DFT results

When Ge3Ru2 (P-4c2) is measured, the volume is 14.76 Å³/atom (diffraction). Within PET-MAD-S 1.6 (machine-learned potential), Ge₃Ru₂ (space group P-4c2) is found to have a volume of 15.3 Å^3/atom.
CrIrTa₂ (space group P4/mmm) was studied in DFT (r2SCAN), where its mass density equals 16.39 g/cm^3, its mean nearest-neighbour distance equals 2.687 Å, its unit-cell edge length a equals 3.136 Å, its length of lattice vector c equals 6.242 Å and its mean distance between the iridium site and the 8 closest atoms equals 2.763 Å.